{"compound": "Bi3CuPr5", "space_group": "#193", "method": "r2SCAN+rVV10", "remark": "4f moments left out", "maximum atomic magnetic moment μ_max [Bohr magnetons]": 0.18, "magnetization [T]": 0.04, "abs(P(EF)) [%]": 10, "E(lowest non-FM order) − E(FM) [meV per magnetic atom]": 10}
{"compound": "CuO6SrTe2", "space_group": "#15", "method": "r2SCAN+U", "maximum atomic magnetic moment μ_max [Bohr magnetons]": 0.68, "magnetization [T]": 0.00, "E(lowest non-FM order) − E(FM) [meV per magnetic atom]": -3}
{"compound": "Ca3CoN3", "space_group": "P63/m", "method": "r2SCAN", "remark": "the magnetic order is undecided", "maximum atomic magnetic moment μ_max [Bohr magnetons]": 2.22, "magnetization [T]": 0.00}
{"compound": "Ba3CoNb2O9", "space_group": "#164", "method": "r2SCAN", "remark": "the magnetic order is undecided", "maximum atomic magnetic moment μ_max [Bohr magnetons]": 2.61, "magnetization [T]": 0.00, "expt.": "ordered moment 1.02 μB (for Co, 0.244 K, neutron powder diffraction), saturation moment per atom 0.14 μB (powder, in a saturating field, 0.64 K, high-field VSM)"}
{"compound": "Ba2As", "space_group": "I4/mmm", "method": "r2SCAN+rVV10", "remark": "the magnetic order is undecided", "maximum atomic magnetic moment μ_max [Bohr magnetons]": 0.04, "magnetization [T]": 0.01, "abs(P(EF)) [%]": 2}
{"compound": "spinel CdCr2O4", "method": "r2SCAN", "maximum atomic magnetic moment μ_max [Bohr magnetons]": 2.45, "magnetization [T]": 0.00, "E(lowest non-FM order) − E(FM) [meV per magnetic atom]": -2}
{"compound": "FO2W", "space_group": "#15", "method": "r2SCAN+U", "maximum atomic magnetic moment μ_max [Bohr magnetons]": 0.45, "magnetization [T]": 0.00, "E(lowest non-FM order) − E(FM) [meV per magnetic atom]": -17}
{"compound": "CuFNaO4S", "space_group": "#15", "method": "r2SCAN+U", "maximum atomic magnetic moment μ_max [Bohr magnetons]": 0.77, "magnetization [T]": 0.00, "E(lowest non-FM order) − E(FM) [meV per magnetic atom]": -16}
{"compound": "CuNi3", "space_group": "#139", "method": "r2SCAN", "maximum atomic magnetic moment μ_max [Bohr magnetons]": 0.76, "magnetization [T]": 0.53, "abs(P(EF)) [%]": 63, "E(lowest non-FM order) − E(FM) [meV per magnetic atom]": 56}
{"compound": "BaO6TeV", "space_group": "#163", "method": "r2SCAN", "maximum atomic magnetic moment μ_max [Bohr magnetons]": 0.77, "magnetization [T]": 0.00, "E(lowest non-FM order) − E(FM) [meV per magnetic atom]": -10}
{"compound": "9R-BaMnO3", "space_group": "R-3m", "method": "r2SCAN", "maximum atomic magnetic moment μ_max [Bohr magnetons]": 2.43, "magnetization [T]": 0.00, "E(lowest non-FM order) − E(FM) [meV per magnetic atom]": -98, "expt.": "BaMnO3 (hexagonal, P63/mmc): ordered moment 3 μB (for Mn, 1.8 K)"}
{"compound": "C4Nb4Ti", "space_group": "#87", "method": "OFR2", "maximum atomic magnetic moment μ_max [Bohr magnetons]": 0.11, "magnetization [T]": 0.00, "abs(P(EF)) [%]": 0.00}
{"compound": "Fe3MnO5", "space_group": "#63", "method": "r2SCAN+U", "remark": "the magnetic order is undecided", "maximum atomic magnetic moment μ_max [Bohr magnetons]": 4.15, "magnetization [T]": 0.00, "E(lowest non-FM order) − E(FM) [meV per magnetic atom]": -111}
{"compound": "BiMnO3", "space_group": "#15", "method": "r2SCAN+U", "maximum atomic magnetic moment μ_max [Bohr magnetons]": 3.42, "magnetization [T]": 0.75, "E(lowest non-FM order) − E(FM) [meV per magnetic atom]": 29, "expt.": "saturation moment per atom 0.72 μB (monoclinic perovskite); BiMnO3 (monoclinic perovskite, C2): ordered moment 3.2 μB (for Mn, 20 K, neutron powder diffraction)"}
{"compound": "MnPd7", "space_group": "#225", "method": "r2SCAN+rVV10", "maximum atomic magnetic moment μ_max [Bohr magnetons]": 4.26, "magnetization [T]": 0.67, "abs(P(EF)) [%]": 65, "E(lowest non-FM order) − E(FM) [meV per magnetic atom]": 43}
{"compound": "Co2Ga4Mn", "space_group": "#123", "method": "r2SCAN", "remark": "the magnetic order is undecided", "maximum atomic magnetic moment μ_max [Bohr magnetons]": 3.10, "magnetization [T]": 0.00, "abs(P(EF)) [%]": 0.00, "E(lowest non-FM order) − E(FM) [meV per magnetic atom]": -2}
{"compound": "Co2FeSn", "space_group": "#31", "method": "r2SCAN", "maximum atomic magnetic moment μ_max [Bohr magnetons]": 2.97, "magnetization [T]": 0.00, "abs(P(EF)) [%]": 0.00, "E(lowest non-FM order) − E(FM) [meV per magnetic atom]": -7, "expt.": "Co2FeSn (Fm-3m): saturation moment per atom 1.295 μB (film, 5 K, magnetometry)"}
{"compound": "CuGaMn4S8", "space_group": "#216", "method": "r2SCAN", "maximum atomic magnetic moment μ_max [Bohr magnetons]": 3.83, "magnetization [T]": 0.73, "abs(P(EF)) [%]": 96, "E(lowest non-FM order) − E(FM) [meV per magnetic atom]": 22}
{"compound": "Hf2Mn3Si", "space_group": "P63/mmc", "method": "r2SCAN", "remark": "the magnetic order is undecided", "maximum atomic magnetic moment μ_max [Bohr magnetons]": 2.68, "magnetization [T]": 0.19, "abs(P(EF)) [%]": 2, "E(lowest non-FM order) − E(FM) [meV per magnetic atom]": -58}
{"compound": "CrSe2", "space_group": "#164", "method": "r2SCAN+rVV10", "maximum atomic magnetic moment μ_max [Bohr magnetons]": 2.65, "magnetization [T]": 0.44, "abs(P(EF)) [%]": 53, "E(lowest non-FM order) − E(FM) [meV per magnetic atom]": 10}
{"compound": "Co2Ga3", "space_group": "#164", "method": "r2SCAN", "remark": "the magnetic order is undecided", "maximum atomic magnetic moment μ_max [Bohr magnetons]": 0.72, "magnetization [T]": 0.23, "abs(P(EF)) [%]": 44, "E(lowest non-FM order) − E(FM) [meV per magnetic atom]": 1}
{"compound": "Bi2IrO6", "space_group": "#136", "method": "r2SCAN", "maximum atomic magnetic moment μ_max [Bohr magnetons]": 0.60, "magnetization [T]": 0.00, "abs(P(EF)) [%]": 0.00, "E(lowest non-FM order) − E(FM) [meV per magnetic atom]": -20}
{"compound": "Au3LaSi2", "space_group": "#191", "method": "r2SCAN", "remark": "the magnetic order is undecided", "maximum atomic magnetic moment μ_max [Bohr magnetons]": 0.14, "magnetization [T]": 0.03, "abs(P(EF)) [%]": 16, "E(lowest non-FM order) − E(FM) [meV per magnetic atom]": -2}
{"compound": "BaCo2N2", "space_group": "#140", "method": "r2SCAN", "remark": "the magnetic order is undecided", "maximum atomic magnetic moment μ_max [Bohr magnetons]": 0.53, "magnetization [T]": 0.00, "abs(P(EF)) [%]": 0.00, "E(lowest non-FM order) − E(FM) [meV per magnetic atom]": -1}